DFT results

| Formula | Symmetry | System | Method | Remark | Result | experimental value |
|---|---|---|---|---|---|---|
| trigonal Pt2ZrSe4Te2 | P3m1 | - | r2SCAN+D3(BJ)-ATM | - | mean density of states in a window of roughly ±0.4 eV centred on EF 0.211 states/eV per atom | - |
| trigonal WAlLaO6 | P312 | - | PET-OMat-S (machine-learned potential) | - | atomic volume 13.2 Å^3/atom | - |
| high-pressure clinoenstatite (magnesium metasilicate) | C2/c | iron-for-silicon substitution (FeSi), x_Fe = 8.33% | PBEsol | doubtful: the cell isn't fully relaxed | computed widest band gap in the vicinity of the Fermi level 1.663 eV; computed electronic gap between occupied and empty levels 0.661 eV | undoped MgSiO3 (enstatite, Pbca): band gap 8.8 eV (300 K, normal-incidence specular reflectance) |
| wolframite indium niobate | - | nickel-for-indium substitution (NiIn), 1/4 substitution | vdW-DF-cx | - | net μ_spin per cell 2.997 μB; largest atomic spin magnetic moment 1.821 μB | - |
| tetragonal RhLaSi3 | I4mm | - | r2SCAN | - | mean density of states in a window of roughly ±0.4 eV centred on EF 0.312 states/eV per atom | - |
| rhombohedral Hg3CdSe2Te2(11-20) surface | R3m | film thickness 11.2 Å | PBEsol | - | electron affinity χ 4.59 eV | - |
| Zr2FePd | P4/mmm | (110) surface, 6.8 Å film | PBEsol | - | magnetic moment 0.02 μB per atom | - |
| tetragonal AlMo4S8(001) surface | I-4m2 | film thickness 14.5 Å | PBEsol | - | γ_surf 0.52 J m⁻² | - |
| monoclinic NbHf6C4N3 | Cm | neutral nitrogen on the carbon site (NC) (site 1 of 4), vs. pure elements, 42 atoms/cell | PET-OMAD-S (machine-learned potential) | - | ΔEf -2.18 eV | - |
| monoclinic ZnBe2Te3 | Cc | neutral beryllium on the zinc site (BeZn), 36-atom simulation cell | r2SCAN | - | mean radial shift ⟨Δr⟩ of the defect's first neighbours (negative if inward) -0.135 angstrom; maximum atomic displacement in the host lattice 0.139 angstrom | - |
| Cs2KCrBr6 | Fm-3m | - | PBEsol | - | largest atomic spin magnetic moment 2.841 μB | - |
| triclinic Cu11CaSi | P-1 | neutral silicon on the copper site (SiCu) (next to 8 Cu and 2 Si), vs. pure elements, 26 atoms/cell | vdW-DF2 | doubtful: it includes the strain energy of another functional's geometry | ΔEf 0.84 eV | - |
| orthorhombic Mg2GeSiN4 | Pmn2_1 | indium-for-silicon substitution (InSi), 1/4 substitution | r2SCAN | - | net μ_spin per cell 1 μB; largest atomic spin magnetic moment 0.187 μB | - |
| cubic NbCrBa2O6 | Fm-3m | neutral barium-site vacancy (VBa), 40-atom simulation cell | HSE06 | not the ground state | computed widest band gap in the vicinity of the Fermi level 1.975 eV; computed electronic gap between occupied and empty levels 0.000 eV; net μ_spin per cell 10 μB; largest atomic spin magnetic moment 2.524 μB | - |
| antifluorite dimagnesium carbide(111) surface | - | film thickness 12.5 Å | SCAN | doubtful: it includes the strain energy of another functional's geometry | γ_surf 1.00 J m⁻² | - |
| monoclinic YbH2O2Cl | P2_1/m | - | r2SCAN | - | lattice parameter along the a axis 6.173 angstrom; b-axis lattice constant 3.552 angstrom; unit-cell parameter c 6.619 angstrom; lattice angle β of the conventional cell 105.5 ° | a = 6.173, b = 3.526, c = 6.541 Å (single crystal, 141 K, single-crystal X-ray diffraction, on the paper's own axes) |